Crystal & Space group & System & Theory & Remark & Result & observed \\
\hline
Zn2TeSe & P-4m2, no. 115 & - & DD-RSH-CAM with spin-orbit coupling & - & calculated minimum direct energy gap less the fundamental gap with the dielectric-dependent range-separated hybrid DD-RSH-CAM 0.00 eV & - \\
spinel ZnGa2O4 & Fd-3m & - & Boltzmann equation in the hybrid HSE06 & - & HSE06 BTE fraction of phonon thermal conductivity arising from intermode tunneling at room temperature 3.15 %; highest-to-lowest directional ratio of lattice thermal conductivity κl at room temperature obtained by solving the BTE with HSE06 1.00; phonon thermal conductivity κph in the direction where it is lowest, from the Boltzmann equation with HSE06 at room temperature 23.32 W/(m·K); average phonon linewidth-to-frequency ratio at room temperature from the Boltzmann transport equation with HSE06 1.59 %; directionally averaged HSE06 κL at room temperature 23.32 W/(m·K) & thermal conductivity = 19.46 W/(m K) (polycrystal, 295 K) \\
Hf5Al3C(11-20) surface & P6_3/mcm, no. 193 & - & r2SCAN & - & work function Φ 4.51 eV & - \\
TmMoO4 & I41/amd & - & HSE06 & 4f levels left out & calculated electronic band gap 1.42 eV & - \\
B33 ZrPd & - & - & r2SCAN & - & crystallographic density Dx 8.63 g/cm3; E_hull (compound itself excluded from the hull) -20 meV atom⁻¹; cohesive energy of the solid 5.58 eV per atom; total DOS at the Fermi energy 0.51 per eV per atom & - \\
BaPdGa & Pnma & - & r2SCAN & - & atomic volume 26.1 Å³ per atom & - \\
LiBeAs & P4/nmm & bands: hse06, direction: fastest, kelvin: 300, field: 100, length: 50, screening: 0.0133 & ensemble Monte Carlo (on r2SCAN's valleys corrected by HSE06, with an input set by hand) & with an input chosen by hand & maximum of the electron velocity–field curve 1.39 10⁷ cm/s; electric field to reach 90% of the maximum electron drift velocity 20 kV/cm; electron drift velocity reduction from E_peak to 2E_peak 19 %; drift velocity of electrons in an electric field of 100 kV/cm 0.95 10⁷ cm/s; ensemble-averaged electron energy at a field strength of 100 kV/cm 0.318 eV; electron ⟨v⟩ over the first 50 nm travelled at F = 100 kV/cm 1.83 10⁷ cm/s & - \\
CaHfO3 & Cmcm, no. 63 & - & Boltzmann equation in r2SCAN & - & proportion of κL due to wave-like phonon tunnelling at room temperature (Boltzmann equation, r2SCAN) 4.10 %; lattice thermal conductivity anisotropy ratio κ_max/κ_min at room temperature (BTE, r2SCAN) 3.10; lowest directional κL at room temperature (r2SCAN, phonon BTE) 4.45 W/(m·K); mode-averaged phonon linewidth normalized by frequency at room temperature with the r2SCAN meta-GGA 2.3 %; average lattice thermal conductivity at room temperature (r2SCAN) 8.57 W/(m·K) & - \\
CdPo & F-43m, no. 216 & - & r2SCAN+rVV10 & - & ΔHf -0.30 eV per atom & - \\
Ni2TiO4(1 1 0) surface & Fd-3m, no. 227 & - & r2SCAN & - & surface formation energy 1.53 J/m^2 & - \\
Ge3TeSe2 & P-3m1, no. 164 & - & optB86b-vdW & - & calculated electronic band gap 0.00 eV & - \\
Zn2SiTe4 & I-4, no. 82 & - & r2SCAN & - & atomic volume 29.8 Å³ per atom & - \\